crystal	symmetry	case	experimental value	theory	result
Sc2TiN3	P-3m1	-	-	GGA-PBEsol	near-Fermi-level density of states (DOS, window half-width ≈ 0.2 eV) 0.221 states/eV per atom
monoclinic cobalt nickel silver antimonide CoNiAgSb4	C2/m, no. 12	(010) biaxial strain, ε = +1%	-	r²SCAN	near-Fermi-level density of states (DOS, window half-width ≈ 0.4 eV) 0.519 states/eV per atom
tetragonal CClN	I4mm, no. 107	under an applied pressure of 4 GPa	-	HSE06+D3	minimum optical phonon frequency ω_min at the Γ point (imaginary modes negative) 184.5 1/cm
PdNiCuSn	Pmmm	-	-	r²SCAN	mean atomic volume 14 Å³ per atom
trigonal Na3ClBr2	P-3m1, no. 164	-	-	r²SCAN	electron band mass 0.35 m_e
tetragonal Co-Pt-Sn compound CoPt6Sn	P4/mmm, no. 123	-	-	PET-OMat-S (machine-learned potential)	minimum optical phonon frequency ω_min at the Γ point (imaginary modes negative) 61.99 1/cm
CoNi5Cu4	P4/mmm	-2.4% uniaxial strain along [100], other dimensions held	-	GGA-PBEsol	largest on-site spin moment 1.629 μB; uniaxial stress (tension positive) -9.328 GPa
stolzite (PWO)	-	-	volume = 14.91 Å³/atom (1 K, diffraction)	MACE-MPA-0 (machine-learned potential)	mean atomic volume 16 Å³ per atom